First-principles data

* ordered Cd0.5Hg0.5S0.5Se0.5 (space group P3m1): Stillinger-Weber (force field) lowest optical phonon at the zone centre (negative if imaginary) 64.79 cm⁻¹
* Cu2SeSO8 (space group Amm2): MACE-MPA-0 (machine-learned potential) volume 12 Å³/atom
* Cu3Au-type TiZn3: DFT (PBE) lowest optical phonon at the zone centre (negative if imaginary) 115.5 cm⁻¹
* Ni3Ag2CuSn2 (space group Pm): DFT (PBEsol) volume 14 Å³/atom
* CuCoAl2 (space group Fm-3m), on the lattice of IrCoAl2: DFT (PBEsol) mean distance to the nearest neighbour 2.532 Å, mean distance from the Cu site to its 8 nearest neighbours 2.532 Å
* Sr2TiBiO6 (space group P4/mmm), on the lattice of Sr2TiNbO6: DFT (PBE) mean distance to the nearest neighbour 2.101 Å, mean distance from the Bi site to its 6 nearest neighbours 2.048 Å
* TiWGe2Si2 (space group C2): DFT (r2SCAN) density of states within about 0.2 eV of the Fermi level 0.309 states/eV per atom
* SnWO5 (space group Pm), +1.6% biaxial strain in the (001) plane: hybrid DFT (HSE06) calculated smallest direct gap 2.265 eV
* ordered TiS1.75Se0.25 (space group R3m), on the lattice of Ge4S7Se: PET-OMAD-S (machine-learned potential) shear modulus (Hill average) 26.86 GPa, Young's modulus (Hill average) 67.21 GPa, elastic constant C11 80.91 GPa, elastic constant C12 26.70 GPa, elastic constant C13 24.12 GPa, elastic constant C33 93.61 GPa
* ordered TlTa0.5Nb0.5O3 (space group P4/mmm), +1% uniaxial strain along [110]: DFT (PBEsol) volume 13 Å³/atom
* ordered TaWSe3.5Te0.5 (space group P1): r2SCAN+D3(BJ) density 8.890 g/cm³
* B5Sb3As2 (space group Imm2): DFT (r2SCAN) electron effective mass 0.29 m_e
* FeC2N2S2 (space group P-1), +1.6% biaxial strain in the (001) plane, other dimensions held: rVV10 magnetic moment 0.0 μB/atom
* ordered In0.25Ga0.75P (space group R3m): DFT (PBEsol) lowest optical phonon at the zone centre (negative if imaginary) 49.92 cm⁻¹
* InGaO3 (space group Cm): DFT (r2SCAN) (remark: doubtful) hole mass (harmonic mean over directions) 4.452 m_e
* scandium aluminate (space group Imma): DFT (PBEsol) density 4.198 g/cm³, mean distance to the nearest neighbour 1.915 Å, lattice constant a 5.122 Å, lattice constant b 7.407 Å, lattice constant c 5.002 Å, shortest distance from Al to another atom 1.864 Å [measured: ScAlO3 (perovskite, Pnma): density 4.28 g/cm³]
* ordered Hf0.5Zr0.5 (space group P-6m2): DFT (PBE) density of states within about 0.2 eV of the Fermi level 0.891 states/eV per atom, mean Fermi velocity 3.326 10⁵ m/s
* Pt2AuAg (space group P2/m), +5.4% shear strain between [010] and [001]: DFT (PBEsol) mean distance to the nearest neighbour 2.768 Å, shortest distance from Au to its first shell of neighbours 2.768 Å, longest distance from Au to its first shell of neighbours 2.907 Å
* PbSn4Se5 (space group I4/mmm): DFT (PBEsol) density 6.696 g/cm³, mean distance to the nearest neighbour 2.965 Å, lattice constant a 4.226 Å, lattice constant c 29.90 Å, mean distance from the Se site to its 6 nearest neighbours 2.989 Å
* ordered CoGe0.5Si0.5 (space group P2_1), +0.75% uniaxial strain along [100]: mBJ calculated band gap 0.0 eV
* YGa5N6 (space group P3m1): PET-MAD-S 1.6 (machine-learned potential) lowest optical phonon at the zone centre (negative if imaginary) 26.81 cm⁻¹
* α-silicon nitride, +0.8% biaxial strain in the (10-10) plane: DFT (PBE) volume 11 Å³/atom [measured: unstrained Si3N4 (P31c): volume 10.49 Å³/atom (diffraction)]
* Li5HfP3 (space group C2/c), -1.6% biaxial strain in the (001) plane: CHGNet 0.3.0+D3(BJ) (machine-learned potential) volume 16 Å³/atom
* Li3Ge2 (space group P4/mbm): DFT (PBE) volume 17 Å³/atom
* LiBiZr2Se6 (space group Pmm2), at 2 GPa: GLLB-SC calculated smallest direct gap 1.548 eV
* Al3SbP2 (space group Cc): MACE-MPA-0+D3(BJ) (machine-learned potential) volume 23 Å³/atom
* Ba2Hf2O5S (space group Pmmm), at 9 GPa: DFT (PBE) longest distance from O to its first shell of neighbours 2.322 Å, change in volume -5.960 %
* bismuth chromite (space group R32), -1% uniaxial strain along [0001]: DFT (PBEsol) magnetic moment 0.6 μB/atom [measured: unstrained BiCrO3 (C2/c): saturation moment per atom 0.01 μB (in a saturating field, approximate weak net moment of antiferromagnet, below 120 K)]
* phosphorus (space group Cmce), +2.4% biaxial strain in the (010) plane, other dimensions held: PBE+D4 density of states within about 0.2 eV of the Fermi level 0.036 states/eV per atom, energy relative to the unstrained cell 10.34 meV/atom, mean in-plane stress, positive in tension 3.571 GPa
* KAgO (space group F-43m): MACE-MPA-0 (machine-learned potential) (remark: doubtful: the cell is unstable against strain in DFT) elastic constant C11 92.44 GPa, elastic constant C12 17.63 GPa, elastic constant C44 -35.36 GPa
* RuIrGeSi (space group P4mm): DFT (PBEsol) density of states within about 0.2 eV of the Fermi level 0.469 states/eV per atom, mean Fermi velocity 5.010 10⁵ m/s, shear modulus (Hill average) 61.87 GPa, Young's modulus (Hill average) 171.0 GPa, elastic constant C11 412.2 GPa, elastic constant C12 129.6 GPa
* B2 CoFe: DFT (PBEsol) longitudinal speed of sound in a polycrystal 6.354 km/s, transverse speed of sound in a polycrystal 3.393 km/s, elastic Debye temperature 507.9 K